According to rev-vdW-DF2, ZnPdZr2 (space group Fm-3m) has a cell volume per atom of 18.7 A^3/atom.
At the HSE06 level, ZrLiCsF6 (space group P-31c) shows a cell volume per atom of 19.0 A^3/atom.
At the PBEsol level, GaMnSbS (space group R3m) (remark: not the ground state) shows a cell volume per atom of 24.7 A^3/atom.
According to HSE12s, MoNb (space group Pm-3m) has a cell volume per atom of 16.4 A^3/atom.
At the PBEsol level, Nb10Ta (space group C2/m) (at 10 GPa) shows a cell volume per atom of 16.6 A^3/atom.
At the r2SCAN level, WMo2Ni2 (space group I4mm) shows a cell volume per atom of 13.6 A^3/atom.
At the SCAN level, Sb2Te3 (space group R-3c) (+2% uniaxial strain along [1-100]) shows a cell volume per atom of 35.7 A^3/atom. Experiment gives unstrained Sb2Te3 (R-3m) a volume of 31.97 Å³/atom (302 K, diffraction).
According to PBEsol, GaIn2Sc2N5 (space group R3m) (at 5 GPa) has a cell volume per atom of 11.1 A^3/atom.
According to rVV10, C5H11NO5 (space group Cc) has a cell volume per atom of 8.2 A^3/atom. Experimentally, it has a volume of 8.36 Å³/atom (122 K, diffraction).
According to LAK, WCl3 (space group Pm-3m) has a cell volume per atom of 27.6 A^3/atom.
At the PBEsol level, PdSi (space group F-43m) shows a cell volume per atom of 19.5 A^3/atom. Experimentally, PdSi (Pnma) has a volume of 14.51 Å³/atom (diffraction).
According to SevenNet-0 (machine-learned potential), Al5NiTaTi (space group P4/mmm) has a cell volume per atom of 15.4 A^3/atom.
According to optPBE-vdW, SnIn3Pt4 (space group I4/mmm) has a cell volume per atom of 18.8 A^3/atom.
At the r2SCAN+D3(BJ) level, C10H18 (space group P2_1/c) (at 1.5 GPa) shows a cell volume per atom of 6.6 A^3/atom. In experiments on C10H18 (P21/c) at ambient pressure, the volume is 7.68 Å³/atom (100 K, diffraction).
At the rev-vdW-DF2 level, AlLuCl6 (space group C2) shows a cell volume per atom of 25.1 A^3/atom.
According to PBEsol, NbLi2F6 (space group P312) has a cell volume per atom of 11.3 A^3/atom. In the lab, NbLi2F6 (P-31m) shows a volume of 10.95 Å³/atom (diffraction).
At the HSE06+D3 level, InLuCl2Br4 (space group C2) shows a cell volume per atom of 32.7 A^3/atom.
At the PBEsol level, InAuCa (space group Pnma) (at 4 GPa) shows a cell volume per atom of 22.1 A^3/atom. In the lab, InAuCa (Pnma) at ambient pressure shows a volume of 23.72 Å³/atom (diffraction).
According to r2SCAN, Mg3ZnAl2P2N8 (space group P1) has a cell volume per atom of 10.6 A^3/atom.
According to PBEsol, Ti2CrIr2NiIn2 (space group P-4m2) has a cell volume per atom of 15.0 A^3/atom.
According to PET-OMat-S (machine-learned potential), WPd12 (space group Im-3) has a cell volume per atom of 15.9 A^3/atom.
At the PBEsol level, Cu2Cd2PAs (space group P-6m2) shows a cell volume per atom of 17.3 A^3/atom.
According to PET-MAD-S 1.6+D3(BJ) (machine-learned potential), W4Te3Se5 (space group Cm) has a cell volume per atom of 22.6 A^3/atom.
At the optPBE-vdW level, PtCo4Ir3 (space group P4mm) shows a cell volume per atom of 13.1 A^3/atom.